According to r2SCAN meta-GGA, BaRhCu2 in R-3m has an average volume per atom of 21.6 A^3/atom.
According to HSE06 hybrid DFT, AgCNSe in Pnnm has an E_f of 0.25 eV/atom.
According to DFT (PBEsol), InBiTe2 in R-3m has a minimum optical phonon frequency ω_min at the Γ point (imaginary modes negative) of 55.04 cm-1.
According to DFT (PBEsol), ordered Mg0.2Zn0.8Se0.6Te0.4 in Cm has an average volume per atom of 25.3 A^3/atom.
According to RS-DDH, rubidium hydrosulfide in P21/m (ε_biax = +1.5% in the (010) plane, all other strains zero) has a calculated electronic band gap of 5.79 eV.
According to DFT (PBEsol), Sr2AsBr in R-3m (+2.4% (0001) biaxial strain) has a minimum optical phonon frequency ω_min at the Γ point (imaginary modes negative) of 63.15 cm-1, a ⟨ε∞⟩ of 6.008 and a direction-averaged n(0) of 2.451.
According to r2SCAN meta-GGA, GaAl2PSb2 in P3m1 (+1.2% biaxial strain in the (0001) plane) has a strain energy of 2.958 meV per atom and a direction-averaged in-plane stress σip (positive for tension) of 1.491 GPa.
According to HSE06 hybrid DFT, Ni3Bi in Fmmm (remark: doubtful: it relaxed to a cell whose proportions differ from the given one's by over 8%) has a calculated electronic band gap of 0.00 eV.
According to r2SCAN meta-GGA, RbTaF3 in Pm-3m (remark: doubtful: the cells may be in different spin or electronic states, so their differences needn't come from the stated change) has a D_calc of 6.714 g cm⁻³, a mean nearest-neighbour (NN) spacing of 2.333 Å, an a-axis lattice constant of 4.309 Å and a mean distance between the tantalum site and the 6 closest atoms of 2.154 Å.
According to DFT (PBEsol), Ti3Ru2Ir in P4/mmm has a basal-plane ρλ of 10.41 10⁻¹⁶ Ω m², an out-of-plane (c-axis) ρλ product of 20.86 10⁻¹⁶ Ω m², a Poisson's ratio (Hill) of 0.329, a longitudinal wave velocity of the polycrystalline aggregate of 5.862 km/s, a polycrystalline shear wave velocity of 2.959 km/s and a ΘD (elastic) of 407.2 K.
At the OFR2 level, PbP in P-3m1 shows a Fermi velocity averaged over the Fermi surface of 7.572 10⁵ m/s.
According to DFT-LDA, ZrMo2C in P63/mmc (remark: doubtful: it includes the strain energy of another functional's geometry) has an E_f of -0.06 eV/atom.
At the r2SCAN meta-GGA level, TiMnRhGe in F-43m (remark: without LO-TO splitting) shows a highest Γ-point phonon frequency of 266 cm-1.
At the HSE06 hybrid DFT level, Al3PAsSb in Cm (remark: doubtful) shows a directionally averaged hole effective mass (harmonic mean) of 0.403 m_0.
At the HSE06 hybrid DFT level, Ir10NiAg in I4/mmm shows an average volume per atom of 14.0 A^3/atom.
According to DFT (PBEsol), AgAu4Sn in F-43m has a N(E) within ~0.2 eV of EF of 0.564 states/eV per atom.
According to PET-OMAD-S (machine-learned potential), Mg2Pt4Ag2B in I4/mmm has a minimum optical phonon frequency ω_min at the Γ point (imaginary modes negative) of 63.78 cm-1.
At the HSE06 hybrid DFT level, Ba2Au4ZnGaIn2 in C222 shows a N(E) within ~0.4 eV of EF of 0.481 states/eV per atom and an energy of mixing ΔE_mix (reference states: BaAu2ZnIn and BaAu2GaIn, both in space group I-4m2) of 2.587 meV per atom.
According to DFT-LDA, ordered Mg0.25Cd0.5Hg0.25Se in Amm2 (remark: doubtful: the gap is so narrow that the bands may be inverted) has a directionally averaged hole effective mass (harmonic mean) of 0.095 m_0.
Experimentally, Sr2TiO4 (I4/mmm) has a volume of 13.58 Å³/atom (diffraction). According to MACE-MPA-0 (machine-learned potential), K2NiF4-type strontium orthotitanate has an average volume per atom of 14.0 A^3/atom.
According to DD-PBE0, NbIrPb in F-43m has a calculated electronic band gap of 0.94 eV.
According to DFT (PBEsol), cadmium germanium nitride in I-42d has a minimum optical phonon frequency ω_min at the Γ point (imaginary modes negative) of 114.9 cm-1.
According to PET-OMat-S+D3(BJ) (machine-learned potential), ScCu2GaO4 in P-3m1 (remark: without LO-TO splitting) has a highest Γ-point phonon frequency of 738 cm-1.
According to WC, Ta2HfB6 in P6/mmm has a N(E) within ~0.2 eV of EF of 0.256 states/eV per atom.
At the DFT (PBEsol) level, CoPtCu2 in C2/m shows a N(E) within ~0.4 eV of EF of 0.783 states/eV per atom, an electron spin polarization in an energy window around EF of -55.71 % and a largest local spin magnetic moment μ_spin of 1.687 μ_B.
At the PBE0 level, ordered Ga2Sb0.5As0.5Bi in I-4 shows an average volume per atom of 28.6 A^3/atom.
At the DFT (PBEsol) level, calcium metatantalate in P4/mmm (remark: doubtful) shows a directionally averaged hole effective mass (harmonic mean) of 1.452 m_0.
According to GLLB-SC, Cs2AuCl in Cmcm (+2.4% biaxial strain in the (001) plane, other dimensions held) has a calculated direct band gap of 2.361 eV.
According to r2SCAN meta-GGA, BaAg2Al in R-3m (in the BaCu2Al lattice) has a basal-plane ρλ of 10.14 10⁻¹⁶ Ω m² and an out-of-plane (c-axis) ρλ product of 37.88 10⁻¹⁶ Ω m².
At the HSE06 hybrid DFT level, Al3P2As in P-4m2 (at 1 GPa) shows a calculated direct band gap of 2.104 eV.
According to DFT-LDA, TlSe-type In0.5Ga0.5Te (remark: without LO-TO splitting) has a highest Γ-point phonon frequency of 223 cm-1.
At the Stillinger-Weber (force field) level, CdZn2Se3 in P3m1 shows a minimum optical phonon frequency ω_min at the Γ point (imaginary modes negative) of 59.33 cm-1.